First-principles data

Crystal & Symmetry & Case & Theory & Remark & Result & measured \\
\hline
γ′-Fe4N & Pm-3m & - & vdW-DF-cx & - & site-resolved spin magnetic moment of Fe 2.96 Bohr magnetons & ordered moment 2.98 μB (for Fe, at the cube corner, the larger of two, by neutron diffraction) \\
berthierite (FeSb$_2$S$_4$) & - & - & LDA & - & site-resolved spin magnetic moment of Fe 0.00 Bohr magnetons & - \\
orthorhombic yttrium orthoferrite & Pnma, no. 62 & after r2SCAN+U structural relaxation & PBEsol with its own U and V & - & site-resolved spin magnetic moment of Fe 3.88 Bohr magnetons & - \\
ilmenite iron(II) titanate & R$\bar{3}$, no. 148 & - & LAK & - & site-resolved spin magnetic moment of Fe 3.59 Bohr magnetons & ordered moment 4 μB (ilmenite, for Fe) \\
fayalite (iron orthosilicate) & - & - & vdW-DF3-opt2 & - & site-resolved spin magnetic moment of Fe 3.36 Bohr magnetons & ordered moment 4.41 μB (single crystal, for Fe, single-crystal neutron diffraction) \\
β-sodium ferrite & - & - & MS2 & - & site-resolved spin magnetic moment of Fe 3.45 Bohr magnetons & ordered moment 4.2 μB (β, for Fe, 290 K) \\
hexagonal diiron phosphide & - & - & PBE0 & - & site-resolved spin magnetic moment of Fe 3.07 Bohr magnetons & ordered moment 2.2 μB (for Fe, the largest, at the site with five P neighbours, by neutron diffraction) \\
CdI2-type iron(II) iodide & - & - & revPBE & it relaxed far from the starting structure & site-resolved spin magnetic moment of Fe 3.48 Bohr magnetons & ordered moment 3.7 μB (for Fe) \\
mullite-type Bi$_2$Fe$_4$O$_9$ & - & - & HSE06 & - & site-resolved spin magnetic moment of Fe 3.99 Bohr magnetons; site-resolved spin magnetic moment of O 0.18 Bohr magnetons & ordered moment 3.73 μB (single crystal, for Fe, 15 K, single-crystal neutron diffraction) \\
cubic iron disulfide & - & - & r²SCAN & - & site-resolved spin magnetic moment of Fe 0.00 Bohr magnetons & - \\
Fe2MnSi & Fm-3m & - & revPBE & - & site-resolved spin magnetic moment of Fe 0.61 Bohr magnetons; site-resolved spin magnetic moment of Mn 2.51 Bohr magnetons & ordered moment 2.3 μB (L2_1 full Heusler, for Mn, neutron diffraction) \\
D03 Fe$_3$Ga & Fm$\bar{3}$m, no. 225 & - & AM05 & - & site-resolved spin magnetic moment of Fe 2.41 Bohr magnetons & ordered moment 1.7 μB (for Fe) \\
tetragonal iron telluride & P4/nmm, no. 129 & - & LAK & - & site-resolved spin magnetic moment of Fe 3.26 Bohr magnetons & ordered moment 2 μB (for Fe) \\
BaFeF$_4$ & Cmc2$_1$, no. 36 & - & RPBE & - & site-resolved spin magnetic moment of Fe 3.32 Bohr magnetons & ordered moment 4.2 μB (for Fe) \\
LuFe$_2$O$_4$ & R$\bar{3}$m, no. 166 & - & vdW-DF-cx & - & site-resolved spin magnetic moment of Fe 3.33 Bohr magnetons & - \\
B35 iron germanide & - & - & RPBE & - & site-resolved spin magnetic moment of Fe 1.61 Bohr magnetons & ordered moment 1.67 μB (hexagonal, for Fe, 4.2 K) \\
orthorhombic LuFeO$_3$ & - & - & r2SCAN+D3 & - & site-resolved spin magnetic moment of Fe 3.79 Bohr magnetons & LuFeO3 (P63cm): ordered moment 2.84 μB (for Fe, 6 K, neutron diffraction) \\
beta-iron monoboride & Pnma, no. 62 & - & HSE06+D3 & - & site-resolved spin magnetic moment of Fe 2.91 Bohr magnetons & ordered moment 1.1 μB (for Fe, 4 K, magnetisation) \\
copper iron selenide & P$\bar{4}$2m, no. 111 & - & PBE+U & - & site-resolved spin magnetic moment of Fe 3.35 Bohr magnetons & - \\
Ca3Fe2Si3O12 & Ia-3d & - & LAK & - & site-resolved spin magnetic moment of Fe 4.05 Bohr magnetons & - \\
CuAl2-type iron digermanide & - & - & RPBE & - & site-resolved spin magnetic moment of Fe 1.66 Bohr magnetons & ordered moment 1.2 μB (for Fe) \\
FeAl & Pm-3m & - & revTPSS & - & site-resolved spin magnetic moment of Fe 1.14 Bohr magnetons & ordered moment 0 μB (for Fe) \\
szomolnokite (FeSO$_4$·H$_2$O) & C2/c, no. 15 & - & r2SCAN0 & - & site-resolved spin magnetic moment of Fe 3.50 Bohr magnetons & - \\
BaFeSi$_4$O$_{10}$ & P4/ncc, no. 130 & - & PBE0 & - & site-resolved spin magnetic moment of Fe 3.46 Bohr magnetons & - \\